First-principles data

Task: estimate the PBEsol result for ordered In0.4Al0.6As (Imm2).
Answer: E_f -0.3 eV atom⁻¹

Task: estimate the PET-OMat-S (machine-learned potential) result for BiSbTe3 (C2/m) (remark: doubtful: it includes the strain energy of another functional's geometry).
Answer: E_f -0.2 eV atom⁻¹

Task: estimate the PET-OMat-S (machine-learned potential) result for PbGe (F-43m).
Answer: E_f 0.3 eV atom⁻¹

Task: estimate the PBE result for BiNbCl (P3m1) (remark: doubtful: it includes the strain energy of another functional's geometry).
Answer: E_f -0.4 eV atom⁻¹

Q: What does LDA give for AgCo (P-6m2)?
A: The E_f is 0.5 eV atom⁻¹.

Task: estimate the PBEsol result for ordered In0.5Al0.125Ga0.375P (P3m1).
Answer: E_f -0.3 eV atom⁻¹

In the lab, SiO2 (P3221) shows a formation enthalpy of -910.7 kJ/mol (low quartz (α), 298 K).
Q: What does PBEsol+D3 give for quartz (SiO2) (P3221) (remark: doubtful: it includes the strain energy of another functional's geometry)?
A: The E_f is -2.8 eV atom⁻¹.

Q: What does PET-MAD-S 1.6+D3(BJ) (machine-learned potential) give for Al2B3P5 (Cm)?
A: The E_f is -0.4 eV atom⁻¹.

Q: What does PET-MAD-S 1.6 (machine-learned potential) give for NbSiC2 (R3m)?
A: The E_f is 0.0 eV atom⁻¹.

Q: What does PBEsol give for Ni2LaP2 (I4/mmm) (remark: doubtful: it includes the strain energy of another functional's geometry)?
A: The E_f is -1.1 eV atom⁻¹.

Q: What does MACE-MPA-0 (machine-learned potential) give for MoHfN2 (P-6m2) (remark: doubtful: it relaxed to a cell whose proportions differ from the given one's by over 8%)?
A: The E_f is -0.9 eV atom⁻¹.

Task: estimate the MACE-MPA-0+D3(BJ) (machine-learned potential) result for ZnMgPI (P3m1).
Answer: E_f -0.5 eV atom⁻¹

Task: estimate the PBE+D3(BJ) result for a 2D slab of ordered InSe0.625S0.375 (Cm) (number of layers: 1).
Answer: E_f -0.5 eV atom⁻¹

Q: What does PBE give for Ga3In2As2N3 (C2) (remark: doubtful: it includes the strain energy of another functional's geometry)?
A: The E_f is -0.1 eV atom⁻¹.

Task: estimate the optB86b-vdW result for BiSbSeTe2 (R3m) (remark: doubtful: it includes the strain energy of another functional's geometry).
Answer: E_f -0.2 eV atom⁻¹

When GaP (F-43m) is measured, the formation enthalpy is -100 kJ/mol (298 K, thermochemical tables).
Q: What does PBE+D3(BJ) give for wurtzite GaP (P63mc) (remark: doubtful: it includes the strain energy of another functional's geometry)?
A: The E_f is -0.4 eV atom⁻¹.

Q: What does PET-MAD-S 1.6 (machine-learned potential) give for Au3PdSr2Ge4 (C222)?
A: The E_f is -0.6 eV atom⁻¹.

Q: What does revTPSS give for ordered Ge0.25Sn0.75O2 (P-4m2) (remark: doubtful: it includes the strain energy of another functional's geometry)?
A: The E_f is -1.3 eV atom⁻¹.

Task: estimate the PBE result for BiAgK2 (Cmcm).
Answer: E_f -0.3 eV atom⁻¹

Q: What does LDA give for Ir4Pd2ZnCuB4 (P1) (remark: doubtful: it includes the strain energy of another functional's geometry)?
A: The E_f is -0.2 eV atom⁻¹.

Task: estimate the LDA result for sulvanite-type Cu3TaSe4 (P-43m) (remark: doubtful: it includes the strain energy of another functional's geometry).
Answer: E_f -0.4 eV atom⁻¹

Q: What does r2SCAN give for LuLa3O4Cl4 (I4mm) (remark: doubtful: it includes the strain energy of another functional's geometry)?
A: The E_f is -3.5 eV atom⁻¹.

Task: estimate the PET-MAD-S 1.6 (machine-learned potential) result for maslovite (BiPtTe).
Answer: E_f -0.4 eV atom⁻¹

Q: What does LDA give for Y2Sc3N5 (C2/m) (remark: doubtful: it includes the strain energy of another functional's geometry)?
A: The E_f is -2.4 eV atom⁻¹.